We ran rSCAN on cubic potassium niobium oxide and found that its atomic volume is 13 A^3/atom. Experimentally, KNbO3 (P4mm) has a volume of 12.98 Å³/atom (diffraction).